Calculated properties

Compound & Space group & Case & Theory & Remark & Work function [eV] & measured \\
\hline
Nb(311) slab & - & 5.5 Å thick film & PBEsol & - & 3.7 & work function = 4.29 eV ((311) face) \\
SnGe(010) slab & Imm2 & H-capped slab of thickness 21.5 Å & HSE06 & doubtful: the step to a band edge, which was taken from another method's bands, may not hold here & 4.5 & - \\
Ag & - & (111) slab, thickness of about 9 Å, with substitution of the outermost Ag by Fe & WC & - & 4.4 & - \\
Ta2NbCN2 & Amm2 & (010) surface, 13.7 Å film & PBEsol & - & 4.5 & - \\